Simulation summary

HSE predicts that Pd5As (C2/m) has an E_form of -0.42 eV atom⁻¹. r2SCAN+D3(BJ) predicts that Zr2TiSn2Se10 (P3m1, #156) (uniaxially strained by -0.8% along [1-100]) has a cell volume per atom of 25.0 Å³/atom. HSE predicts that Ba3SSe2 (Immm) (+4.5% shear strain between [001] and [100]) (remark: doubtful) has a m_e* of 0.42 m₀. HSE06+D3(BJ) predicts that CdI2-type zirconium(IV) selenide (at 0.5 GPa) has a calculated band gap E_g of 0.47 eV. Measurements on ZrSe2 (P-3m1) at ambient pressure find a band gap of 1.12 eV (single crystal, optical absorption). LDA predicts that Ti6ZnGa (Pm-3, #200) has an electronic DOS in a window of about ±0.2 eV centered on the Fermi energy of 0.847 states/eV per atom. PET-OMat-S (machine-learned potential) predicts that Sr2Ni3ZnGa4 (P-4m2, #115) has a min. optical phonon freq. at Γ (imag. as negative) of 41.07 cm^-1. GGA-PBEsol predicts that Cu3NiAl6 (Amm2, #38) has an electronic DOS in a window of about ±0.2 eV centered on the Fermi energy of 0.380 states/eV per atom. GGA-PBEsol gives Ru2Ir9Co (P4/mmm) (at 3 GPa) a cell volume per atom of 13.5 Å³/atom. r²SCAN gives Ba2PtCuSb2 (P-6m2) (remark: without LO-TO splitting) a maximum zone-center phonon frequency (no LO-TO splitting) of 181 cm^-1. GGA-PBEsol gives ScCr2Ge2 (I4/mmm, #139) (-0.5% isotropic strain within the (001) plane) an electronic DOS in a window of about ±0.2 eV centered on the Fermi energy of 0.505 states/eV per atom, a largest local spin magnetic moment μ_spin of 1.845 μB, an E_strain of 0.496 meV/atom and a half-trace of the in-plane stress tensor (compression negative) of -0.940 GPa. GGA-PBEsol gives ordered Hf0.5Ti0.5SnS4 (C2/m, #12) an E_form of -0.88 eV atom⁻¹. MS2 gives AsGaO3 (P4mm, #99) a m_e* of 0.31 m₀. GAM gives MgGeIn2Ga2O8 (Cm, #8) a m_e* of 1.11 m₀. GGA-PBEsol gives Co3Ni5 (P4/mmm, #123) an E_form of -0.01 eV atom⁻¹. HSE predicts that Cs3SO4F (I4/mcm, #140) (remark: doubtful) has an orientationally averaged effective hole mass (harmonic average) of 5.662 m₀. GGA-PBEsol predicts that DyZnAl (P-62m, #189) has an electronic DOS in a window of about ±0.2 eV centered on the Fermi energy of 2.655 states/eV per atom, a spin polarisation of the electronic states near the Fermi level of -83.80 % and a largest local spin magnetic moment μ_spin of 4.673 μB.